Simulation summary

Calculations on La2 Mn1 O6 Ti1 (space group P4/mmm) with PBEsol (remark: doubtful) yield a total magnetic moment per atom of 0.27 μB/atom.
With PBEsol, we obtain for Co5 Ir2 Ni1 (space group C2/m) (under uniaxial strain of +1.6% in the [100] direction, other dimensions fixed) a total magnetic moment per atom of 1.14 μB/atom.
Calculations on Bi2 Fe1 Mn1 O6 (space group R3) with r2SCAN yield a total magnetic moment per atom of 0.10 μB/atom.
With r2SCAN, we obtain for CrSe2 (space group P-3m1) (+3% biaxial strain in the (0001) plane, other dimensions held) a total magnetic moment per atom of 0.77 μB/atom.
Calculations on Sr2Mn2O5 (space group Pbam) with r2SCAN (remark: not the ground state) yield a total magnetic moment per atom of 0.89 μB/atom.
Calculations on Cr1 N2 Ti1 (space group P4/mmm) (ε_biax = -1.2% in the (110) plane) with optB86b-vdW yield a total magnetic moment per atom of 0.59 μB/atom.
With LDA, we obtain for Al1 Co1 Ni1 (space group P3m1) a total magnetic moment per atom of 0.28 μB/atom.
With PBE, we obtain for Co1 Cu1 Fe1 (space group P3m1) a total magnetic moment per atom of 1.18 μB/atom.
Calculations on Li1 Ni1 O4 Pt1 (space group Pmc2_1) with r2SCAN yield a total magnetic moment per atom of 0.26 μB/atom.
Calculations on In1 Li2 Ni1 (space group P-43m) with PBE yield a total magnetic moment per atom of 0.00 μB/atom.
With LDA, we obtain for Co7 Mn1 (space group P4/mmm) a total magnetic moment per atom of 1.86 μB/atom.
Calculations on Cu6 F18 Mn1 V2 (space group P-3m1) with r2SCAN yield a total magnetic moment per atom of 0.18 μB/atom.
Calculations on Eu4 Hg1 S6 Sn1 (space group P-3m1) with PBE yield a total magnetic moment per atom of 2.33 μB/atom.
With PBEsol, we obtain for Cu3 Ni1 Pt2 (space group P-3m1) a total magnetic moment per atom of 0.15 μB/atom.
Calculations on Hf2 Se8 V1 Zr1 (space group P-3m1) (ε_biax = -1% in the (0001) plane) with PBE+D3(BJ) yield a total magnetic moment per atom of 0.09 μB/atom.
With PBEsol, we obtain for Co10 Fe2 Mn2 Ni1 Pd1 (space group I4/mmm) (biaxially strained by +2% in the (001) plane, cell otherwise fixed) a total magnetic moment per atom of 1.45 μB/atom.
Calculations on Ag2 Co1 Cu1 (space group Ama2) with PBEsol yield a total magnetic moment per atom of 0.35 μB/atom.
Calculations on potassium trifluorocobaltate(II) (space group P4/mmm) (P = 6 GPa) with SCAN yield a total magnetic moment per atom of 0.00 μB/atom.
Calculations on C4 Cr3 Nb1 (space group C2/m) (ferromagnetically ordered) with PBE yield a total magnetic moment per atom of 0.55 μB/atom.
In experiments on unstrained Fe2AlB2 (orthorhombic Fe2AlB2 type, Cmmm), the saturation moment per atom is 0.5 μB (powder, SQUID magnetometry). With PBE, we obtain for Fe2AlB2 (space group Cmmm) (+1% biaxial strain in the (100) plane, other dimensions held) a total magnetic moment per atom of 0.54 μB/atom.
In experiments on CoPt (P4/mmm) at ambient pressure, the net moment is 1.2 μB/atom. Calculations on Bh CoPt (P = 4 GPa) with vdW-DF-C09 yield a total magnetic moment per atom of 1.09 μB/atom.
Calculations on Cd2 Co1 Mg1 O4 (space group Cm) (under uniaxial strain of -4.5% in the [001] direction) with HSEsol yield a total magnetic moment per atom of 0.00 μB/atom.
With vdW-DF-C09, we obtain for magnesium chromite (space group Cmc2_1) a total magnetic moment per atom of 0.00 μB/atom.
Calculations on alpha-manganese monotelluride (space group P6_3/mmc) with revTPSS (remark: not the ground state) yield a total magnetic moment per atom of 2.11 μB/atom.
Calculations on Cu1 Rh2 (space group I4/mcm) with LDA yield a total magnetic moment per atom of 0.42 μB/atom.
Calculations on Al2 Fe1 La3 O9 (space group P4/mmm) with PBEsol yield a total magnetic moment per atom of 0.16 μB/atom.
Calculations on Cr1 Se4 Tl2 Zn3 (space group P-4m2) (constrained to the CrCo3Tl2Se4 lattice) with rev-vdW-DF2 yield a total magnetic moment per atom of 0.35 μB/atom.
Calculations on As1 Cu1 F4 (space group Cmmm) (P = 8 GPa) with r2SCAN yield a total magnetic moment per atom of 0.04 μB/atom.
With PBEsol, we obtain for B2 iron monoaluminide a total magnetic moment per atom of 0.35 μB/atom.
Calculations on MnFeV2O7 (space group C2) with HSE06 yield a total magnetic moment per atom of 0.82 μB/atom.
With PBE, we obtain for Bi1 Fe1 Ru2 (space group Fm-3m) (remark: doubtful) a total magnetic moment per atom of 1.11 μB/atom.
Calculations on CdFeNiO4 (space group Cmcm) with r2SCAN yield a total magnetic moment per atom of 0.29 μB/atom.